Simulation summary

| compound | space group | system | method | volume [A^3/atom] | lab value |
|---|---|---|---|---|---|
| TlLiK₂Cl₆ | Fm3̄m | - | DFT-PBEsol | 26.1 | - |
| Mg₂Cd₄Se₃STe₂ | C2 | - | DFT-HSE06 | 29.6 | - |
| SiSe2 | I-42d | at 6 GPa | DFT-PBEsol | 21.3 | SiSe2 (Ibam) at ambient pressure: volume 28.25 Å³/atom (diffraction) |
| AlAgTi | P6₃/mmc | - | PET-OMat-S (machine-learned potential) | 16.8 | - |
| BaInSb | P3m1 | - | rSCAN | 36.7 | - |
| TeSbI | P2₁/m | - | rVV10 | 37.9 | TeSbI (C2/m): volume 34.63 Å³/atom (diffraction) |
| RuW₂Ta₂ | P1̄ | - | DFT-r2SCAN | 16.2 | - |
| 4H-germanium | - | - | DFT (LDA) | 22.3 | Ge (Fd-3m): volume 22.64 Å³/atom (298 K, diffraction) |
| CdZn4SeTe4 | R3m | -1.2% biaxial strain in the (10-10) plane | Stillinger-Weber (force field) | 27.8 | - |
| ordered Cd₀.₄Zn₀.₆Te | I4̄m2 | - | bond-order (force field) | 30.0 | - |
| AgAl₂BaSi | I4mm | - | DFT-PBEsol | 21.5 | - |
| PbSi7C2Ge6 | Imm2 | +1.6% uniaxial strain along [001] | DFT-PBEsol | 18.6 | - |
| InCuPdHf | Imm2 | - | vdW-DF2 | 18.6 | - |
| ordered AgAlSe₁.₅S₀.₅ | C2 | - | DFT-PBEsol | 23.1 | - |
| RhMnBaP₂ | I4̄m2 | - | r2SCAN+rVV10 | 18.9 | - |
| SnNi₂MnSc₂ | P3̄m1 | - | DFT-r2SCAN | 16.4 | - |